Calculated properties

## AlLa2O6Ru (space group P4/mmm), under 12 GPa pressure
RPBE results
density of states within about 0.2 eV of the Fermi level: 0.335 states/eV per atom

## hafnium oxide (space group P42/nmc)
SevenNet-0 (machine-learned potential) results
elastic constant C11: 348.3 GPa
elastic constant C12: 223.9 GPa
elastic constant C13: 49.13 GPa
elastic constant C33: 217.8 GPa
elastic constant C44: -4.47 GPa

## MnCo2NiAl4 (space group Cmmm), Cmmm order with 43% unlike pairs
WC results
net moment: 0.11 μB/atom

## KLaO6Ti2 (space group P4/mmm), Amm2 starting geometry
HSE06 results
calculated band gap: 3.35 eV

## Ni7Pd (space group P2/m), +3% (001) biaxial strain, out-of-plane dimension fixed
MACE-MPA-0 (machine-learned potential) results
energy relative to the unstrained cell: 28.78 meV/atom
mean in-plane stress, positive in tension: 12.13 GPa

## BiLi5O (space group F-43m), under 4 GPa pressure
r2SCAN+D4 results
hole mass (harmonic mean over directions): 0.226 m_e

## Cd2STe2Zn (space group Imm2), under biaxial strain of -2% in the (001) plane
GLLB-SC results
calculated band gap: 1.39 eV

## CsCl-type MnNi, under 4 GPa pressure
PBE results
density of states at the Fermi level: 0.803 states/eV per atom
mean Fermi velocity: 3.442 10⁵ m/s
spin polarisation near the Fermi level: -70.20 %
largest spin moment on one atom: 3.384 μB

## GeIn2O7Si (space group Cm)
PBE results
remark: without LO-TO splitting
top optical phonon: 1041 cm-1

## MgPbS2 (space group R3m)
rev-vdW-DF2 results
density: 4.360 g/cm³
mean distance to the nearest neighbour: 2.549 Å
lattice constant a: 4.088 Å
lattice constant c: 23.34 Å
mean distance from the Mg site to its 4 nearest neighbours: 2.473 Å

## Ba3P4 (space group Fdd2)
PBEsol results
calculated band gap: 0.40 eV

## γ-InSe (space group R3m)
r2SCAN+rVV10 results
remark: without LO-TO splitting
top optical phonon: 228 cm-1
measured: highest zone-centre phonon = 227 cm⁻¹ (gamma (layered), Raman)

## CuGaSSe (space group Cc)
PBEsol results
lattice constant a: 7.706 Å
lattice constant b: 7.707 Å
lattice constant c: 6.623 Å
density: 5.051 g/cm³
mean distance to the nearest neighbour: 2.311 Å
β of the conventional cell: 125.2 °

## CaCu5-type Cu5Y
LDA results
volume: 13.8 Å³/atom
measured: volume = 14.76 Å³/atom (diffraction)

## TiBiFe2O6 (space group R3), +3% biaxial strain in the (0001) plane
CHGNet 0.3.0 (machine-learned potential) results
volume: 12.5 Å³/atom

## CuO2Tl (space group P63/mmc), under 12 GPa pressure
PBE results
remark: doubtful
density of states within about 0.2 eV of the Fermi level: 0.210 states/eV per atom